We ran r2SCAN on Hf2 Ni4 Sb4 Ti1 [I-42m] and found that its frequency of the most intense Raman mode is 229 cm⁻¹, its percentage of the total Raman spectral area in the strongest line is 24, its absolute Raman scattering efficiency of the strongest line is 1800 ×10⁻⁹ per cm per sr, its Raman efficiency (total) is 7600 ×10⁻⁹ per cm per sr and its mean ε_∞ is 18.43.
When Al2 S5 Se1 Zn3 [R3] is calculated with r2SCAN, the frequency of the most intense Raman mode is 165 cm⁻¹, the percentage of the total Raman spectral area in the strongest line is 24, the absolute Raman scattering efficiency of the strongest line is 170 ×10⁻⁹ per cm per sr, the Raman efficiency (total) is 730 ×10⁻⁹ per cm per sr and the mean ε_∞ is 5.07.
When In2 Mg3 Se6 [R3] is calculated with r²SCAN+rVV10 and r²SCAN, the frequency of the most intense Raman mode is 117 cm⁻¹, the percentage of the total Raman spectral area in the strongest line is 50, the absolute Raman scattering efficiency of the strongest line is 1900 ×10⁻⁹ per cm per sr, the Raman efficiency (total) is 3900 ×10⁻⁹ per cm per sr and the mean ε_∞ is 5.33.
When Au3 Nb1 Te4 [P-43m] is calculated with r²SCAN+rVV10 and r²SCAN, the frequency of the most intense Raman mode is 157 cm⁻¹, the percentage of the total Raman spectral area in the strongest line is 57, the absolute Raman scattering efficiency of the strongest line is 14000 ×10⁻⁹ per cm per sr, the Raman efficiency (total) is 24000 ×10⁻⁹ per cm per sr and the mean ε_∞ is 10.20.
When alpha-Li2O is calculated with r2SCAN, the frequency of the most intense Raman mode is 546 cm⁻¹, the percentage of the total Raman spectral area in the strongest line is 100, the absolute Raman scattering efficiency of the strongest line is 25 ×10⁻⁹ per cm per sr, the Raman efficiency (total) is 25 ×10⁻⁹ per cm per sr and the mean ε_∞ is 2.74. In experiments on it, the electronic permittivity is 2.68 (infrared reflectivity).
When Cd2 Hg1 S3 [Cc] is calculated with r²SCAN+rVV10 and r²SCAN, the frequency of the most intense Raman mode is 214 cm⁻¹, the percentage of the total Raman spectral area in the strongest line is 18, the absolute Raman scattering efficiency of the strongest line is 220 ×10⁻⁹ per cm per sr, the Raman efficiency (total) is 1300 ×10⁻⁹ per cm per sr and the mean ε_∞ is 6.55.
We ran r2SCAN on Ge1 O4 Ti1 [Cmmm] and found that its frequency of the most intense Raman mode is 639 cm⁻¹, its percentage of the total Raman spectral area in the strongest line is 56, its absolute Raman scattering efficiency of the strongest line is 390 ×10⁻⁹ per cm per sr, its Raman efficiency (total) is 710 ×10⁻⁹ per cm per sr and its mean ε_∞ is 5.38.
We ran r2SCAN on Al2 Ca1 N4 Si1 [Pmn2_1] and found that its frequency of the most intense Raman mode is 497 cm⁻¹, its percentage of the total Raman spectral area in the strongest line is 12, its absolute Raman scattering efficiency of the strongest line is 16 ×10⁻⁹ per cm per sr, its Raman efficiency (total) is 130 ×10⁻⁹ per cm per sr and its mean ε_∞ is 4.43.